First-principles data

In the lab, CaO4S (Cmcm) shows a volume of 12.73 Å³/atom (diffraction). Calculations on CaO4S in P2_1/c with r2SCAN+rVV10 yield a V/N of 13.2 A^3/atom. Calculations on FO2V in P6_3/m with r²SCAN yield a V/N of 14.4 A^3/atom. With r²SCAN, we obtain for GdSiBO5 in P21/c a V/N of 10.8 A^3/atom. With r²SCAN, we obtain for Ba2H6LiRe in Fm-3m a V/N of 13.0 A^3/atom. Calculations on AgThNSe in P4/nmm with r²SCAN yield a V/N of 20.0 A^3/atom. With r²SCAN, we obtain for CsGe4Te4Ti4 in Cmmm a V/N of 26.0 A^3/atom. Experimentally, Ga6La4O15 (Ima2) has a volume of 13.54 Å³/atom (293 K, diffraction). Calculations on Ga6La4O15 in Cm with r²SCAN yield a V/N of 13.5 A^3/atom. Calculations on AsP2Ru3Ti3 in Cm with r2SCAN+rVV10 yield a V/N of 13.9 A^3/atom. With r2SCAN+rVV10, we obtain for GeSb2Te in P63mc a V/N of 30.3 A^3/atom. Experiment gives CaIrO3 (Cmcm) a volume of 11.30 Å³/atom (100 K, diffraction). Calculations on CaIrO3 in Cmcm with r²SCAN yield a V/N of 11.3 A^3/atom. Calculations on LaO4SrTi in I4mm with SCAN yield a V/N of 13.7 A^3/atom. Calculations on In4S3 in C2/m with r²SCAN yield a V/N of 27.9 A^3/atom. With r²SCAN, we obtain for GaO4V2 in I4_1/amd a V/N of 10.4 A^3/atom. Calculations on As4Na6NiW in I222 with r2SCAN+rVV10 yield a V/N of 22.2 A^3/atom. Calculations on PSn in R-3m with r²SCAN yield a V/N of 23.2 A^3/atom. With r²SCAN, we obtain for ordered Hf0.5Zr0.5N in P6_3/mmc a V/N of 11.9 A^3/atom. Calculations on As2Cu2Sr in C2/m (non-spin-polarized) with r²SCAN yield a V/N of 18.8 A^3/atom. With r²SCAN, we obtain for ordered LiIn0.5Al0.5 in F-43m a V/N of 17.7 A^3/atom. With r²SCAN, we obtain for Fe6InLaPt2Sb24 in R-3 a V/N of 23.0 A^3/atom. With r²SCAN, we obtain for Cu2Li5Si2 in P-3m1 a V/N of 13.4 A^3/atom. Calculations on ZnBeS2 in P-4m2 with HSE06 yield a V/N of 17.0 A^3/atom. With r²SCAN, we obtain for Y5SeS4 in I4/m a V/N of 21.6 A^3/atom. With r²SCAN, we obtain for AsS5Tm5 in C2/m a V/N of 22.3 A^3/atom. Calculations on CuGeSc in P-62m with r²SCAN yield a V/N of 16.1 A^3/atom.